Simulation summary

We ran PBEsol+SOC on C$_{14}$H$_{20}$CuF$_{12}$N$_{2}$O$_{2}$ (P2/c) and found that its maximum atom-resolved spin moment is 0.530 Bohr magnetons and its highest atom-resolved orbital moment m$_{L}$ in absolute value is 0.020 Bohr magnetons.

When beta-O (R-3m) is calculated with HSEsol, the maximum atom-resolved spin moment is 0.830 Bohr magnetons.

We ran DFT-HSE06 on CrNb$_{2}$Ti$_{2}$N$_{5}$ (R$\bar{3}$m) (R$\bar{3}$m atomic arrangement with 14% mixed pairs) and found that its maximum atom-resolved spin moment is 2.428 Bohr magnetons.

We ran optB88-vdW+U on Pu$_{2}$O$_{2}$S (P$\bar{3}$m1) (+0.8% [0001] uniaxial strain) and found that its maximum atom-resolved spin moment is 5.065 Bohr magnetons.

We ran PBEsol+SOC on RhK$_{2}$CsO$_{2}$ (I4/mmm) (under biaxial strain of +3% in the (001) plane) and found that its maximum atom-resolved spin moment is 1.302 Bohr magnetons and its highest atom-resolved orbital moment m$_{L}$ in absolute value is 0.023 Bohr magnetons.

We ran DFT-HSE06 on ReCs$_{2}$F$_{6}$ (P$\bar{3}$m1) (under biaxial strain of -1.5% in the (0001) plane) and found that its maximum atom-resolved spin moment is 1.551 Bohr magnetons.

When RhZnF$_{6}$ (P3) is calculated with DFT-PBEsol, the maximum atom-resolved spin moment is 0.847 Bohr magnetons and the energy relative to the ordered R$\bar{3}$ structure is 45.33 meV per atom.

When HfVO4 (C2/m) is calculated with optB88-vdW, the maximum atom-resolved spin moment is 0.939 Bohr magnetons.

When Cr2AgS4 (Fd-3m) (spins tetrahedral) is calculated with AM05, the maximum atom-resolved spin moment is 2.634 Bohr magnetons and the E − E(FM start) is 116.4 meV per Cr atom.

When Sc3CrN4 (P2/c) is calculated with DFT-r2SCAN, the maximum atom-resolved spin moment is 2.715 Bohr magnetons.

We ran DFT-PBEsol on TlCrIO6 (C2) (spins 120° spiral) and found that its maximum atom-resolved spin moment is 1.742 Bohr magnetons and its E − E(FM start) is -36.87 meV per Cr atom.

When double perovskite DyBa$_{2}$SbO$_{6}$ is calculated with DFT-HSE06, the maximum atom-resolved spin moment is 4.905 Bohr magnetons.

When Mn3Sn2S2 (R-3m) is calculated with WC, the maximum atom-resolved spin moment is 1.700 Bohr magnetons.

We ran DFT-r2SCAN on CoCaS$_{2}$O$_{8}$ (C2/m) (-0.5% [100] uniaxial strain) and found that its maximum atom-resolved spin moment is 2.729 Bohr magnetons, its E(ε) − E(0) is 0.163 meV per atom and its uniaxial normal stress (compression negative) is -0.381 GPa.

We ran DFT-HSE06 on MnGeSe$_{4}$ (P2/m) (FM ordering) and found that its maximum atom-resolved spin moment is 3.581 Bohr magnetons.

When LiRuPb2O6 (R3) is calculated with DFT-PBEsol (remark: doubtful: two programs disagree under PBEsol), the maximum atom-resolved spin moment is 0.363 Bohr magnetons.

In the lab, Pt3Cr (Pm-3m) shows an ordered moment of 2.88 μB (for Cr, polarized neutron diffraction). When Pt$_{3}$Cr (P6$_{3}$/mmc) (parallel spin alignment) is calculated with DFT-r2SCAN, the maximum atom-resolved spin moment is 3.240 Bohr magnetons.

We ran DFT-PBEsol on Sc2CoVO6 (R3) and found that its maximum atom-resolved spin moment is 2.168 Bohr magnetons.

When NiCO5 (P1) (spins up-up-down-down) is calculated with DFT (LDA), the maximum atom-resolved spin moment is 0.822 Bohr magnetons and the energy relative to the FM-initialized state is -0.214 meV per Ni atom.

When V2Mn2O7 (alpha, triclinic, P-1) is measured, the ordered moment is 5.19 μB (single crystal, for Mn, 4 K, single-crystal neutron diffraction refinement). We ran DFT-HSE06 on beta-V$_{2}$Mn$_{2}$O$_{7}$ and found that its maximum atom-resolved spin moment is 4.385 Bohr magnetons.

When YUO4 (I41/amd) is calculated with DFT-HSE06, the maximum atom-resolved spin moment is 0.886 Bohr magnetons.

When MnS6F2 (C2/m) (spins alternating (010) planes) is calculated with r²SCAN+rVV10, the maximum atom-resolved spin moment is 4.555 Bohr magnetons and the energy difference ΔE with respect to the ferromagnetically initialised state is -0.60 meV per Mn atom.

When C$_{12}$H$_{11}$Cl$_{3}$CoN$_{6}$ (P$\bar{1}$) is calculated with DFT (LDA), the maximum atom-resolved spin moment is 2.300 Bohr magnetons.

Experimentally, WMn3O6 (Ni3TeO6-type, R3) has an ordered moment of 4.4 μB (for Mn, 5 K, neutron powder diffraction). We ran TASK on WMn$_{3}$O$_{6}$ (R$\bar{3}$) (remark: not the ground state) and found that its maximum atom-resolved spin moment is 4.593 Bohr magnetons and its optical transition energy (median) is 6.301 eV.